Calculated properties

LaZnGa (Imma) by PBEsol -> bulk modulus 72 GPa
ZrTe5 (Cmcm), +1.5% uniaxial strain along [001] by revPBE0 -> calculated min. direct gap 0.531 eV; vs measured: ZrTe5 (Cmcm): band gap 0.01 eV (single crystal, approximate, chemical vapour transport grown, resistivity peak at 145 K)
Cs2NaAlI6 (P-3m1) by HSE06 -> calculated min. direct gap 2.808 eV
ordered Cd0.2Hg0.8Te (I-4) by vdW-DF2 -> lowest zone-center optical phonon frequency (negative if imaginary) 14.50 cm^-1
Fe2PtCoNi4 (P4/mmm) by MACE-MPA-0 (machine-learned potential) -> bulk modulus 216 GPa
V6NiGa (Pm-3) by r²SCAN -> magnetization M 0.34 μB/atom
Th4N2Sb2SO (C222) by HSE06 -> photon energy at which the absorption coefficient reaches 10 μm⁻¹ 1.382 eV, reflectance R at λ = 589 nm 34.32 %, n(589 nm) 3.658, extinction coefficient k at 589 nm 0.762, n(193 nm) 1.681, extinction coefficient k at 193 nm 1.892
Li4SnS4 (I-42m) by WC -> calculated band gap 2.50 eV; vs measured: Li4SnS4 (orthorhombic, Pnma): band gap 3.54 eV
TiIn2AlO6 (R3), biaxial ε_∥ = +2%, (0001) plane by r2SCAN+SOC -> magnetization M 0.09 μB/atom
KNa2Bi (Pmmn) by PET-MAD-S 1.6 (machine-learned potential) -> formation energy -0.51 eV atom⁻¹
Sn2Pb2SSe3 (P3m1), under 1.5 GPa pressure by PET-OMAD-S (machine-learned potential) -> cell volume per atom 31.6 Å³/atom
chalcopyrite ZnGeAs2, under 0.5 GPa pressure by vdW-DF-C09 -> cell volume per atom 23.0 Å³/atom; vs measured: ZnGeAs2 (I-42d) at ambient pressure: volume 22.40 Å³/atom (diffraction)